Computed values

bromargyrite (AgBr) was studied in vdW-DF-cx, where its average volume per atom equals 23.2 Å³ per atom. When it is measured, the volume is 24.07 Å³/atom (diffraction). Within hybrid DFT (HSE06), K2CrO4 [Pnma] is found to have an average volume per atom of 17.2 Å³ per atom. In experiments on K2CrO4 (Pnma), the volume is 16.84 Å³/atom (diffraction). Within vdW-DF3-opt2, NaCrSi$_2$O$_6$ [C2/c] is found to have an average volume per atom of 10.5 Å³ per atom. When it is measured, the volume is 10.50 Å³/atom (297 K, diffraction). MnP-type PdGe [Pnma] was studied in DFT (PBEsol), where its average volume per atom equals 15.8 Å³ per atom. Measurements on it find a volume of 15.75 Å³/atom (diffraction). Within r2SCAN+rVV10, Tl$_3$AsS$_4$ [Pnma] is found to have an average volume per atom of 27.2 Å³ per atom. Measurements on it find a volume of 27.39 Å³/atom (diffraction). xenotime YPO$_4$ was studied in r2SCAN+D3, where its average volume per atom equals 11.9 Å³ per atom. In experiments on YPO4 (I41/amd), the volume is 11.87 Å³/atom (diffraction). Within vdW-DF2, uvarovite garnet Ca$_3$Cr$_2$Si$_3$O$_{12}$ is found to have an average volume per atom of 11.5 Å³ per atom. Experimentally, it has a volume of 10.79 Å³/atom (diffraction). chalcopyrite CdGeP$_2$ [I$\bar{4}$2d] was studied in vdW-DF2, where its average volume per atom equals 25.1 Å³ per atom. Measurements on it find a volume of 22.15 Å³/atom (diffraction). Within MS2, V2CAs [P63/mmc] is found to have an average volume per atom of 11.6 Å³ per atom. Within r2SCAN+rVV10, perovskite KCoF$_3$ is found to have an average volume per atom of 13.1 Å³ per atom. Experimentally, it has a volume of 13.49 Å³/atom (diffraction). Y$_2$C electride [R$\bar{3}$m] was studied in hybrid DFT (HSE06), where its average volume per atom equals 23.1 Å³ per atom. In the lab, Y2C (R-3m) shows a volume of 22.71 Å³/atom (diffraction). scheelite SrWO4 [I41/a] was studied in rVV10, where its average volume per atom equals 15.0 Å³ per atom. Within DFT (r2SCAN), chalcopyrite AgFeSe$_2$ [I$\bar{4}$2d] is found to have an average volume per atom of 24.0 Å³ per atom. Bi$_2$Hg$_3$S$_2$Cl$_8$ [C2/m] was studied in DFT (PBEsol), where its average volume per atom equals 26.4 Å³ per atom. When it is measured, the volume is 26.40 Å³/atom (293 K, diffraction). AuCl$_3$ [P2$_1$/c] was studied in MACE-MPA-0 (a learned potential that was trained on PBE), at its own relaxed structure and not DFT's, where its average volume per atom equals 32.2 Å³ per atom. As measured, it has a volume of 26.81 Å³/atom (diffraction). Cs$_2$Hg$_3$I$_8$ [Cm] was studied in r2SCAN+D4, where its average volume per atom equals 46.3 Å³ per atom. Measurements on it find a volume of 45.23 Å³/atom (294 K, diffraction). Na$_3$AlF$_6$ [P2$_1$/c] was studied in DFT (r2SCAN), where its average volume per atom equals 11.5 Å³ per atom. Experimentally, Na3AlF6 (P21/c) has a volume of 11.79 Å³/atom (295 K, diffraction). anduoite (RuAs$_2$) was studied in rev-vdW-DF2, where its average volume per atom equals 17.0 Å³ per atom. Experiment gives it a volume of 16.61 Å³/atom (diffraction). Within DFT (PBE), Cs$_2$SnP$_2$Se$_6$ [P2$_1$/c] is found to have an average volume per atom of 36.1 Å³ per atom. Experimentally, it has a volume of 32.97 Å³/atom (293 K, diffraction). orthorhombic SrHfO$_3$ [Pnma] was studied in MS2, where its average volume per atom equals 13.6 Å³ per atom. CrF3 [R-3c] was studied in PBE+U, where its average volume per atom equals 12.4 Å³ per atom. tetragonal TlInSe$_2$ [I4/mcm] was studied in hybrid DFT (HSE06), where its average volume per atom equals 29.1 Å³ per atom. As measured, it has a volume of 27.90 Å³/atom (diffraction). Na$_3$Li(SO$_4$)$_2$·6H$_2$O [R3c] was studied in B3LYP, where its average volume per atom equals 10.0 Å³ per atom. Within B3LYP, PbTaSe$_2$ [P$\bar{6}$m2] is found to have an average volume per atom of 25.7 Å³ per atom. Experimentally, it has a volume of 23.96 Å³/atom (diffraction).